Computed values

formula & symmetry & system & method & remark & result & experimental value \\
\hline
TaPt$_{2}$ & Immm, orthorhombic & - & PET-MAD-S 1.6 (machine-learned potential) & - & V/N 15.8 Å^3/atom & TaPt2 (Cmcm): volume = 15.90 Å³/atom (diffraction) \\
BeCdHgSe$_{3}$ & P3m1, trigonal & - & LDA & - & formation energy -0.42 eV/atom & - \\
Ga$_{3}$AlSeS$_{5}$ & Cm, monoclinic & - & PET-OMat-S (machine-learned potential) & - & formation energy -0.74 eV/atom & - \\
In$_{3}$Ga$_{2}$P$_{3}$As$_{2}$ & Imm2, orthorhombic & +2% equibiaxial strain in (001), other strain components zero & PBEsol & - & strain energy per atom 8.621 meV atom⁻¹; ⟨σ$_{∥}$⟩ (tension positive) 2.726 GPa & - \\
SrMgSi & P42/mmc & - & SevenNet-0 (machine-learned potential) & without LO-TO splitting & maximum zone-center phonon frequency (no LO-TO splitting) 274 cm-1 & - \\
ReSSe & F$\bar{4}$3m, cubic & - & HSE06 & - & formation energy -0.57 eV/atom & - \\
RuSeF & P3m1, trigonal & - & rVV10 & - & K$_{0}$ 52 GPa & - \\
Rb3TeO3F3 & R3 & - & PBEsol & - & K$_{0}$ 32 GPa & - \\
AlRhF$_{6}$ & R$\bar{3}$, rhombohedral & [1$\bar{1}$00] axis strained uniaxially by -3% & B3PW91 & - & calculated energy band gap 4.55 eV & - \\
CaAg$_{2}$SiSe$_{3}$S & P1, triclinic & - & MACE-MPA-0 (machine-learned potential) & - & VRH shear modulus G 9.69 GPa; Hill-averaged Young's modulus 24.65 GPa; largest normal-mode wavenumber at the simulation cell's Brillouin-zone center 461.0 cm-1; Poisson's ratio (Hill) 0.272; aggregate compressional wave velocity V$_{P}$ 2.602 km/s; isotropic aggregate V$_{S}$ 1.455 km/s & - \\
RbNaZrF$_{6}$ & P312, trigonal & - & PBEsol & - & C33 21.87 GPa; C44 10.63 GPa; Poisson's ratio (Hill) 0.304; aggregate compressional wave velocity V$_{P}$ 3.274 km/s; isotropic aggregate V$_{S}$ 1.737 km/s; elastic Debye temperature θ$_{D}$ 216.0 K & - \\
NiAuSn & I4/mmm, tetragonal & [100] axis strained uniaxially by +0.75% & LDA & - & average DOS within approximately ±0.2 eV of the Fermi level 0.657 states/eV per atom; strain energy per atom 0.313 meV atom⁻¹; uniaxial normal stress (compression negative) 0.760 GPa & - \\
Hf$_{6}$NiGe$_{2}$ & P$\bar{6}$2m, hexagonal & - & PBEsol & - & V/N 18.5 Å^3/atom & - \\
potassium sulfide & Fm$\bar{3}$m, cubic & [111] axis strained uniaxially by +1% & HSE06@PBE & - & calculated direct band gap 3.541 eV & - \\
Ag$_{2}$Sc$_{2}$S$_{3}$Se & C2, monoclinic & +2% equibiaxial strain in (001), other strain components zero & PBEsol & - & ε$_{s}$ 10.1 & - \\
CaMgZn$_{2}$Al & I$\bar{4}$m2, tetragonal & (001)-plane biaxial strain: -0.75% & HSE06 & - & V/N 21.1 Å^3/atom & - \\